First-principles data

A S_Cl center in Rb₂ClI in P4/mmm (site fraction 1/8) was studied in DFT-LDA, where its total spin magnetic moment of the cell equals 1 Bohr magnetons and its largest local spin magnetic moment μ_spin equals 0.755 Bohr magnetons.
Within r²SCAN, Fe (111) in Fm-3m (3.9 Å thin film) (remark: doubtful) is found to have a work function Φ of 5.17 eV. Experiment gives Fe (Im-3m) a work function of 4.81 eV ((111) face).
Within GGA-PBE, Ta₃NbN₄ in Pm is found to have a DOS near EF (about ±0.4 eV) of 0.315 states/eV per atom, a shear modulus (VRH average) of 69.07 GPa, a VRH-averaged elastic modulus E of 187.5 GPa and a ν (Hill average) of 0.357.
chalcopyrite CdGeAs₂ (110) (6.3 Å thin film) was studied in HSE06+D3(BJ), where its computed energy band gap equals 1.05 eV. Measurements on bulk CdGeAs2 (I-42d) find a band gap of 0.57 eV.
Al₂CS (11-20) in P3m1 (6.9 Å thin film) was studied in GGA-PBEsol, where its E_vac − E_VBM equals 4.95 eV.
trirutile ZnSb₂O₆ (100) (4.7 Å thin film) was studied in GGA-PBEsol, where its average nearest-neighbor distance ⟨dNN⟩ equals 1.934 angstrom, its vertical distance between the film's topmost and bottommost nuclei equals 4.504 angstrom and its minimum atomic pair distance r_min equals 1.886 angstrom.
CdZnSe₂ (11-20) in R3m (8.1 Å thin film) was studied in PBE+D3(BJ), where its CBM depth below vacuum equals 3.96 eV.
The (010) surface of PtPdGeSi in P21/m (7.2 Å film) was studied in GGA-PBEsol, where its work function Φ equals 4.63 eV.
A neutral V_O center in MgCuO₃ in R-3 (40-atom simulation cell) was studied in r²SCAN, where its mean outward NN displacement Δr around the defect equals 0.081 angstrom and its maximum displacement of a host atom from its unrelaxed position equals 0.274 angstrom.
In₃PAs₂ in P3m1 was studied in r2SCAN+rVV10, where its computed minimum direct energy gap equals 0.384 eV. Experiment gives In3PAs2 (alloy, F-43m) a band gap of 0.7 eV (0 K, transmission edge and photoluminescence).
Within GGA-PBE, MgCdSe₂O₈ in C2/m is found to have an electron effective mass m* of 0.41 m0.
Fe₃Ni₂ in C2/m was studied in EAM (force field), where its V/N equals 11.6 Å³/atom.
Within GGA-PBE, Ba₂TiPbO₆ in P4mm is found to have a computed max. energy gap near EF of 0.898 eV and a computed ε(lowest unoccupied) − ε(highest occupied) of 0.898 eV.
Within MACE-MPA-0 (machine-learned potential), Ni substituting for Co (next to 4 Co) in Co23B6 in Fm-3m (1 in 23) is found to have a ΔE_sub of 0.25 eV.
Within RPBE, rhombohedral BiAlO₃ in R3c is found to have a computed energy band gap of 2.93 eV.
CrCdSTe in P3m1 was studied in GGA-PBEsol, where its net magnetization equals 0.87 Bohr magnetons per atom.
B20 NiSi (001) (4.5 Å thin film) was studied in GGA-PBE, where its work function Φ equals 4.73 eV. As measured, NiSi (Pnma) has a work function of 4.82 eV.
A Na_Ba center in Ba₂ZrTaO₆ in Cmmm (site fraction 1/6) was studied in vdW-DF-C09, where its DOS near EF (about ±0.4 eV) equals 0.156 states/eV per atom.
Within MACE-MPA-0 (machine-learned potential), a Mo_Nb center in A15 Nb₃Ge in Pm-3n (site fraction 1/24) is found to have a ΔE_sub of -0.01 eV.
Within PET-MAD-S 1.6 (machine-learned potential), a Ta_Re center in cubic ReO₃ (site fraction 1/8) is found to have a ΔE_sub of -3.79 eV.
Th2Al in I4/mcm was studied in PET-MAD-S 1.6 (machine-learned potential), where its softest optical mode frequency at q = 0 (negative if unstable) equals 58.79 cm^-1.
A Zn_Cd center in Sc₂CdS₄ in I4₁/amd (site fraction 1/4) was studied in GGA-PBEsol, where its unit-cell edge length a equals 7.498 angstrom, its c-axis lattice parameter equals 10.60 angstrom, its mean distance between the dopant and its 4 nearest neighbours equals 2.361 angstrom and its change in average atomic volume equals -1.922 %.
Within r²SCAN, MnCoSn2 in Fm-3m (remark: not the ground state) is found to have a DOS near EF (about ±0.4 eV) of 0.758 states/eV per atom, a spin polarization near the Fermi level of -45.21 % and a largest local spin magnetic moment μ_spin of 3.877 Bohr magnetons.
Within DFT-LDA, Ge substituting for Si in C40 VSi2 in P6222 (16.7% Ge) is found to have a DOS near EF (about ±0.4 eV) of 0.468 states/eV per atom.